DFT results

Formula & Symmetry & Case & Method & Remark & Result & measured \\
\hline
CaFI & P4/nmm & - & LDA & - & volume per atom 22.1 Å3/atom & - \\
CsAcS$_2$ & P6$_3$/mmc & - & LDA (VWN) & - & conduction-band effective mass 0.58 m0 & - \\
In$_3$Al$_2$P$_4$Sb & Imm2 & uniaxial ε_[100] = +1.6%, ε$_⊥$ = 0 & HSE06 & - & calculated energy band gap 1.23 eV & - \\
MgHgZnSe$_3$ & P3m1 & - & AM05 & - & heat of formation -0.67 eV/atom & - \\
Y$_3$PdGa$_2$ & P4/mmm & - & HSE06 & - & bulk modulus B 75 GPa & - \\
Zr$_4$P$_2$Se$_3$S & Pm & - & r2SCAN+D3(BJ) & - & lowest zone-centre optic mode frequency (negative when imaginary) 91.64 cm⁻¹ & - \\
Ca$_4$N$_2$ClI & P-6m2 & uniaxial strain ∥ [11-20]: -1% & LDA & - & calculated energy band gap 2.14 eV & - \\
NbCu & P6$_3$/mmc & - & r2SCAN+SOC & - & volume per atom 16.3 Å3/atom & - \\
Hf3Zr2S6Se4 & P3m1 & at 1 GPa & r2SCAN+D3(BJ) & - & a-axis lattice constant 3.678 Å; cell length c 29.37 Å; mass per unit volume 5.915 g/cc; average nearest-neighbor distance 2.585 Å; min. Zr–1NN distance 2.548 Å; longest Zr bond length in the first coordination shell 2.678 Å & - \\
KRhSe$_2$ & R-3m & - & PET-OMat-S (machine-learned potential) & - & bulk modulus B 50 GPa & - \\
Pb$_3$WO$_6$ & C2/m & - & HSE06 & - & average distance from Pb to its 5 nearest neighbors 2.556 Å & - \\
Cu4SnPbTe6 & Cm & - & PET-OMat-S (machine-learned potential) & - & lowest zone-centre optic mode frequency (negative when imaginary) 30.31 cm⁻¹ & - \\
Ge$_5$S$_3$Te$_2$ & C2/m & - & PBEsol & - & bulk modulus B 57 GPa & - \\
CaZn$_4$Se$_5$ & I-4m2 & - & PBEsol+D3(BJ)+U & - & m$_h$* (harmonic average over directions) 0.797 m0 & - \\
4H-SnS2 & P63mc & +0.75% shear strain between [1-100] and [11-20] & PET-OMat-S+D3(BJ) (machine-learned potential) & - & strain energy 0.190 meV per atom; tangential stress 0.362 GPa & - \\
orthorhombic sodium tetrafluoroborate & - & at a pressure of 1.5 GPa & HSE06 & - & a-axis lattice constant 6.755 Å; unit-cell edge length b 6.118 Å; cell length c 6.760 Å; mass per unit volume 2.610 g/cc; average nearest-neighbor distance 1.543 Å; min. F–1NN distance 1.394 Å & NaBF4 (Cmcm): a = 6.837, b = 6.262, c = 6.792 Å (diffraction, on the paper's own axes); NaBF4 (Cmcm) at ambient pressure: density 2.47 g/cm³ (293.15 K) \\
SrSnF$_6$ & P312 & - & PET-MAD-S 1.6 (machine-learned potential) & - & volume per atom 17.1 Å3/atom & - \\
Zn2Pb2AsP2Sb & C2 & - & r2SCAN & - & mass per unit volume 6.258 g/cc; average nearest-neighbor distance 2.497 Å; a-axis lattice constant 13.44 Å; unit-cell edge length b 5.934 Å; cell length c 5.954 Å; β (conventional cell) 116.1 deg & - \\
Ba$_2$PbSrO$_4$ & Cmmm & - & MS0 & - & m$_h$* (harmonic average over directions) 0.836 m0 & - \\
BaNi3 & R-3m & - & AM05+U+SOC & - & calculated energy band gap 0.00 eV & - \\
Zn2GaAl & C2/m & - & AM05 & - & D(E) averaged from about 0.2 eV below to about 0.2 eV above E$_F$ 0.311 states/eV per atom; mean magnitude of the group velocity on the Fermi surface 13.35 10⁵ m/s & - \\
Al1 As1 Ga2 In1 Sb3 & Pm, no. 6 & - & r2SCAN & - & calculated energy band gap 0.00 eV & - \\
SrPb5Te6 & C2/m & at 3 GPa & r2SCAN & without LO-TO splitting & highest phonon wavenumber at q = 0 (without LO–TO splitting) 140 cm⁻¹ & - \\
TaWMoRh & P4mm & - & vdW-DF3-opt2 & - & D(E) averaged from about 0.2 eV below to about 0.2 eV above E$_F$ 0.923 states/eV per atom; mean magnitude of the group velocity on the Fermi surface 3.431 10⁵ m/s & - \\
AlHf$_4$N$_4$ & I4/m & - & PET-OMat-S (machine-learned potential) & without LO-TO splitting & highest phonon wavenumber at q = 0 (without LO–TO splitting) 536 cm⁻¹ & - \\
SrCo$_2$Al$_9$ & P6/mmm & - & PET-OMat-S (machine-learned potential) & - & heat of formation -0.40 eV/atom & - \\
zircon scandium vanadate & - & - & r2SCAN & - & mass per unit volume 3.747 g/cc; average nearest-neighbor distance 1.778 Å; a-axis lattice constant 6.798 Å; cell length c 6.132 Å; average distance from Sc to its 8 nearest neighbors 2.251 Å & density 3600 kg/m³, a = 6.777, c = 6.134 Å (X-ray powder diffraction) \\
VMoTaO$_6$ & P4$_2$nm & - & r2SCAN+rVV10 & not the ground state; doubtful: it includes the strain energy of another functional's geometry & heat of formation -2.66 eV/atom & - \\
rhombohedral MnNa$_{3}$H$_{6}$ & R$\bar{3}$, No. 148 & -1.2% biaxial strain in the (11-20) plane & HSEsol & - & lowest zone-centre optic mode frequency (negative when imaginary) 107.5 cm⁻¹ & - \\
SiC (silicon carbide) & Imm2 & +1.5% isotropic strain within the (010) plane & CHGNet 0.3.0 (machine-learned potential) & - & volume per atom 11.0 Å3/atom & unstrained SiC (24-layer polytype, R3m): volume 10.37 Å³/atom (diffraction) \\
La$_3$AuGa$_2$ & P4/mmm & -2.25% isotropic strain within the (001) plane & HSE06 & - & volume per atom 26.8 Å3/atom & - \\
AgZr$_6$Sn & P-6m2 & - & PET-OMAD-S (machine-learned potential) & - & second-order elastic constant C$_{44}$ 34.70 GPa; Poisson's ratio (Voigt–Reuss–Hill average) 0.354; longitudinal wave velocity of the polycrystalline aggregate 4.362 km s⁻¹; transverse sound velocity v$_t$ of the polycrystalline aggregate 2.074 km s⁻¹; Debye temperature from elastic wave velocities 251.6 K & - \\